DFT results

scandium chromite (space group R3c), antiferromagnetic order between adjacent (0001) planes
functional: PBE+U
maximum local spin moment: 2.744 μ_B
experimental value: ScCrO3 (Pnma): ordered moment 2.7 μB (for Cr, 1.5 K, neutron powder diffraction)

rock-salt silver chloride (space group Fm-3m), uniaxial [110] strain of +0.75%
functional: LDA
atomic volume: 19.4 Å³/atom
experimental value: unstrained AgCl (Fm-3m): volume 21.33 Å³/atom (diffraction)

InGa5N6 (space group Cm), ε_biax = +1.5% in the (001) plane
functional: GFN1-xTB (tight binding)
atomic volume: 13.8 Å³/atom

TiWAs2 (space group Imm2), -1% biaxial strain in the (010) plane
functional: PBEsol
remark: without LO-TO splitting
highest Γ-point phonon frequency: 348 cm⁻¹

SnGe7 (space group R3m), ε_biax = -1.5% in the (0001) plane
functional: MACE-MPA-0 (machine-learned potential)
atomic volume: 24.3 Å³/atom

tiemannite (mercury selenide), ε_biax = +4.5% in the (001) plane
functional: PBEsol
atomic volume: 29.5 Å³/atom
experimental value: unstrained HgSe (F-43m): volume 28.07 Å³/atom (diffraction)

HfTaNb2Si4 (space group Pmmm)
functional: PBE
distance from silicon to the furthest atom in its first coordination sphere: 3.056 Å

Zr4Al2CN (space group P-3m1)
functional: PBEsol
atomic volume: 16.6 Å³/atom

chromium(III) selenide (space group R-3)
functional: PBEsol
D(E) averaged from about 0.2 eV below to about 0.2 eV above EF: 0.135 states/eV per atom
maximum local spin moment: 2.536 μ_B
experimental value: ordered moment 2.6 μB (for Cr, 6.5 K, quoted from the magnetic structure study of Adachi et al.)

NaLiTaNbO6 (space group R3), ε_biax = +1.5% in the (0001) plane
functional: PBE
calculated band gap: 3.19 eV

zirconium titanate (space group P2_1/m)
functional: PBE
distance from oxygen to the closest atom in its first coordination shell: 1.935 Å
distance from oxygen to the furthest atom in its first coordination sphere: 2.160 Å

Zn2InAl3O8 (space group Cm), -4.5% biaxial strain in the (100) plane, other dimensions held
functional: PBE
calculated lowest direct band-gap energy E_dir: 2.384 eV

Zr4CrC2N3 (space group I4/mmm)
functional: r2SCAN
magnetic moment per atom: 0.28 μB per atom

Ag4AsF (space group R-3m), 5 GPa
functional: r2SCAN
D(E) averaged from about 0.2 eV below to about 0.2 eV above EF: 0.150 states/eV per atom

Sr2RuGeO6 (space group I4/m), with the lattice vectors of Sr2RuSnO6
functional: PBEsol
D(E) averaged from about 0.2 eV below to about 0.2 eV above EF: 0.369 states/eV per atom
spin polarization ratio near the Fermi energy: -94.84 %
maximum local spin moment: 1.361 μ_B

cuprous oxide (space group Pn-3m)
functional: PBEsol
calculated band gap: 0.53 eV
experimental value: band gap 2.2 eV (direct)

Sc4InN5 (space group R-3m)
functional: PET-MAD-S 1.6 (machine-learned potential)
atomic volume: 11.5 Å³/atom

LiIn2 (space group P-3m1)
functional: r2SCAN
remark: doubtful
D(E) averaged from about 0.2 eV below to about 0.2 eV above EF: 0.273 states/eV per atom

La6AlPb (space group P4/mmm)
functional: PET-OMat-S (machine-learned potential)
incompressibility: 38 GPa

Ba4Cu2O3Se3 (space group Cm)
functional: MACE-MPA-0 (machine-learned potential)
remark: doubtful: it relaxed to a cell whose proportions differ from the given one's by over 8%
lowest q = 0 optical phonon frequency ν_opt (minus sign if imaginary): 17.85 cm⁻¹

lithium hexafluoroantimonate (space group R-3)
functional: PBEsol
lowest q = 0 optical phonon frequency ν_opt (minus sign if imaginary): -110.3 cm⁻¹

gallium antimonide (space group P4/mmm)
functional: rev-vdW-DF2
D(E) averaged from about 0.2 eV below to about 0.2 eV above EF: 0.457 states/eV per atom
mean Fermi speed: 10.84 10⁵ m/s

Mn6Zn2CSe (space group P4/mmm)
functional: PBEsol
magnetic moment per atom: 1.20 μB per atom

Mo2Se3Te (space group P3m1), ε_biax = +1% in the (0001) plane
functional: PBE0@PBE
calculated band gap: 1.62 eV
experimental value: Mo2Se3Te (alloy, P63/mmc): optical gap 1.42 eV (1 layer, photoluminescence peak)

In2Ga2NAs3 (space group Pm), ε_biax = -0.5% in the (100) plane
functional: PBE
atomic volume: 22.6 Å³/atom

Co4GeSi3 (space group P2_1)
functional: PET-OMat-S (machine-learned potential)
lowest q = 0 optical phonon frequency ν_opt (minus sign if imaginary): 136.7 cm⁻¹

L10 NiCu (space group P4/mmm), ε_biax = -0.8% in the (001) plane
functional: EAM (force field)
lowest q = 0 optical phonon frequency ν_opt (minus sign if imaginary): 181.6 cm⁻¹

Ga2InN3 (space group R3)
functional: PET-MAD-S 1.6 (machine-learned potential)
E_f: -0.44 eV atom⁻¹

Ga4As3P (space group Cm)
functional: PBEsol
effective mass of electrons: 0.08 m_e
experimental value: GaP0.25As0.75 (alloy, F-43m): electron mass 0.15 m_e (5.7e+18 carriers per cm³, 300 K, n-type, reflectivity and Faraday rotation)

indium fluoride (space group R-3c), relaxed from the R32 structure
functional: LAK
calculated band gap: 5.21 eV
experimental value: band gap 8.2 eV

AlSb (space group P-6m2), on the lattice of InSb
functional: rSCAN
D(E) averaged from about 0.2 eV below to about 0.2 eV above EF: 0.525 states/eV per atom

IrCo3Si4 (space group R3), uniaxial [0001] strain of +1%
functional: PBE
remark: without LO-TO splitting
highest Γ-point phonon frequency: 413 cm⁻¹